Computed values

With r2SCAN, we obtain for CaF2-type NiSi₂(110) surface (t_film = 15.2 Å) a surface energy γ of 1.21 J/m².

With PET-OMAD-S (machine-learned potential), we obtain for ordered In₀.₅Ga₀.₅As₀.₅P₀.₅ [I2₁2₁2₁, no. 24] a cell volume per atom of 24.0 Å3/atom.

Calculations on the N_C defect (site 4 of 4) in ordered Si₂.₅Ge₀.₅C₂ [Cm, no. 8] (8.33% N doping) with r2SCAN yield a cell length a of 10.74 angstrom, a b-axis length of 3.167 angstrom, a cell parameter along the c axis of 7.992 angstrom, a doped-site bond distance d_avg, averaged over the 4 nearest neighbours of 1.938 angstrom and an atomic volume change ΔΩ/Ω0 of -0.628 %.

Calculations on ordered Ga₀.₄Al₀.₆(010) surface [C2/m, no. 12] (t_film = 7.4 Å) with PBE (remark: doubtful) yield an average DOS within approximately ±0.2 eV of the Fermi level of 0.370 states/eV per atom.

With PBE, we obtain for Ga₄Al₂P₃SbAs₂ [Cm, no. 8] a formation energy per atom of -0.37 eV atom⁻¹.

With PBE+D3(BJ), we obtain for a nanosheet of titanium sulfide TiS₂ [P3̄m1, no. 164] (2L) an energy of cleavage of 0.56 J/m².

Calculations on a (101̄0)-oriented surface of gallium nitride GaN (t_film = 8.4 Å) with HSE06@PBE yield a calculated lowest direct bandgap of 2.692 eV. Experiment gives bulk GaN (wurtzite, P63mc) a band gap of 3.39 eV (298 K).

With LDA, we obtain for β-Sn(100) surface (t_film = 8.9 Å) (remark: doubtful: it includes the strain energy of another functional's geometry) a surface energy γ of 0.54 J/m². In experiments on Sn (I41/amd), the mean surface energy is 0.68 J/m² (polycrystal).

With PBE, we obtain for the (100) surface of SrPd2As2 [P4/nmm] (4.5 Å film) a work function φ of 3.92 eV.

Calculations on the O_F defect in lithium fluoride LiF (site fraction 1/27) with TASK yield a net spin magnetisation per cell of 1 Bohr magnetons and a maximum spin magnetic moment on a single atom of 0.541 Bohr magnetons.

With r2SCAN, we obtain for the Asᵢ⁰ defect in Ga₅AlP₃As₃ [Pm, no. 6] (supercell size: 24 atoms, reference: pure elements) a ΔEf of 3.93 eV.

Calculations on Sn substituting for Sb in Ga3As2Sb [P3m1] (1 in 4) with r2SCAN yield a calculated gap between the highest occupied and lowest unoccupied levels of 0.000 eV.

Calculations on C15 NbCo2 [Fd-3m] with PBE yield a cell length a of 6.731 angstrom. Experimentally, NbCo2 (Fd-3m) has a = 6.778 Å (293 K, X-ray powder diffraction with Si internal standard).

With PET-OMat-S (machine-learned potential), we obtain for intermetallic Ti₂MnBe [Fm3̄m, no. 225] a cell volume per atom of 13.0 Å3/atom.

Calculations on intermetallic MnFe₂Co(010) surface [Imm2, no. 44] (t_film = 4.0 Å) with r2SCAN (remark: doubtful) yield an average DOS within approximately ±0.2 eV of the Fermi level of 0.894 states/eV per atom and a spin polarization around the Fermi energy of -70.75 %.

Calculations on C substituting for N (site 2 of 2) in Ga2AlN3 [Immm] (16.7% C) with PBEsol+D3(BJ) yield a calculated widest gap in the density of states around EF of 0.267 eV and a calculated gap between the highest occupied and lowest unoccupied levels of 0.000 eV. When Ga2AlN3 (alloy, P63mc) is measured, the band gap is 4.09 eV (film, photoluminescence peak).

With rVV10, we obtain for GeSb2SeTe3 [R3m] (under -1.5% of biaxial strain in the (0001) plane (on the ordered crystal's own axes)) a cell length a of 4.225 angstrom and a cell parameter along the c axis of 41.95 angstrom.

Calculations on Cu substituting for Mg in Mg3ZnO4 [Pm-3m] (1 in 12) with r²SCAN+D3(BJ) (remark: doubtful: it includes the strain energy of another functional's geometry) yield a substitutional energy of 5.16 eV.

Calculations on a nanosheet of Sn₃S₂Se₃Te [Cm, no. 8] (2L) with PBE+D3(BJ) yield a mean nearest-neighbour distance of 2.676 angstrom, a height difference Δz between the highest and lowest atoms of 9.635 angstrom and a mean interlayer distance of 6.073 angstrom.

Calculations on Cd₃SeS₂(110) surface [Cmc2₁, no. 36] (t_film = 12.6 Å) with PBEsol yield an ionization potential of 5.96 eV.

With r2SCAN, we obtain for the Va_Hf⁰ defect in a sheet of ordered Hf₀.₅Zr₀.₅Se₂ (24-atom host supercell) (remark: doubtful: the moment doesn't fit the electron count, so bands are partly filled on this k-mesh) a net spin magnetisation per cell of 0.505 Bohr magnetons and a maximum spin magnetic moment on a single atom of 0.138 Bohr magnetons.

Calculations on the Va_Si⁰ defect (site 3 of 6) in ordered Ge₀.₅Si₃Sn₀.₅C₃ [Cm, no. 8] (supercell size: 42 atoms, reference: pure elements) with PET-MAD-S 1.6 (machine-learned potential) yield a ΔEf of 7.20 eV.

Calculations on CuPt-ordered Ga₀.₅Al₀.₅As(112̄0) surface (t_film = 8.1 Å) with r2SCAN (remark: doubtful: it includes the strain energy of another functional's geometry) yield a surface energy γ of 0.78 J/m².

With PBE, we obtain for a (111)-oriented surface of strontium iron hydride Sr₂FeH₆ [Fm3̄m, no. 225] (t_film = 12.9 Å) (remark: doubtful) a surface energy γ of 0.48 J/m².